Experiment gives Y3Al5O12 (Ia-3d) an optical gap of 6.9 eV (295 K, host exciton peak). YAG (Y3Al5O12) [Ia-3d] was studied in r2SCANh, where its calculated band gap equals 6.0 eV.
orthorhombic ZnSiN2 (based on the r2SCAN crystal structure) was studied in r2SCAN0, where its calculated band gap equals 5.9 eV.
Experimentally, Pb2VO2(SeO3)2Cl (monoclinic) has a band gap of 2.41 eV. Within PBE0, Pb2VO2(SeO3)2Cl [No. 4] (based on the r2SCAN crystal structure) is found to have a calculated band gap of 3.2 eV.
La2O2Te [No. 139] (based on the r2SCAN crystal structure) was studied in r2SCAN0, where its calculated band gap equals 3.7 eV.
As measured, CsGeI3 (R3m) has a band gap of 1.6 eV. CsGeI3 [No. 160] was studied in HSE06, where its calculated band gap equals 1.5 eV.
ReCl3 [No. 166] was studied in r2SCAN, corrected for spin-orbit coupling, where its calculated band gap equals 1.1 eV.
As measured, NaAsS2 (P21/c) has a band gap of 2.23 eV. NaAsS2 [No. 14] was studied in HSEsol, where its calculated band gap equals 2.1 eV.
CaMg2Bi2 [No. 164] (geometry: r2SCAN-rVV10) was studied in HSE06 with spin-orbit coupling, where its calculated band gap equals 0.5 eV.
In the lab, Cs2HgSn3S8 (P212121) shows a band gap of 2.72 eV (orthorhombic). Within B3LYP, Cs2HgSn3S8 [No. 19] (geometry: r2SCAN-rVV10) (remark: it relaxed far from the starting structure) is found to have a calculated band gap of 2.9 eV.
Measurements on AgGaTe2 (I-42d) find a band gap of 1.32 eV. Within r2SCANh, AgGaTe2 [I-42d] is found to have a calculated band gap of 1.3 eV.
Within revPBE+D3, Bi2WO6 [No. 29] is found to have a calculated band gap of 2.2 eV.
Experiment gives Mg2GeSe4 (Pnma) a band gap of 2.02 eV (orthorhombic, single crystal). Within LDA, Mg2GeSe4 [No. 62] is found to have a calculated band gap of 1.3 eV.
When SnCl2 (Pnma) is measured, the band gap is 3.9 eV (300 K, diffuse reflectance). Within G0W0 from r2SCAN, plus r2SCAN's shift by spin-orbit coupling, cotunnite-type SnCl2 [Pnma] (on the r2SCAN+rVV10 structure) is found to have a calculated band gap of 4.7 eV.
As measured, PtSb2 (Pa-3) has a band gap of 0.11 eV (pyrite, little temperature dependence up to room temperature). pyrite-type PtSb2 [Pa-3] (on the r2SCAN structure) was studied in mBJ, where its calculated band gap equals 0.0 eV.
SiS2-type BeBr2 was studied in HSE06, where its calculated band gap equals 6.4 eV.
In experiments on BaZn2As2 (tetragonal ThCr2Si2-type (beta), I4/mmm), the band gap is 0.23 eV (ceramic, four-probe dc conductivity). Within r2SCAN's gap plus its shift to 300 K, by r2SCAN's harmonic phonons, and in part a learned potential's expansion of a structure that it relaxed and DFT didn't, orthorhombic BaZn2As2 (based on the r2SCAN crystal structure) is found to have a calculated band gap of 0.5 eV.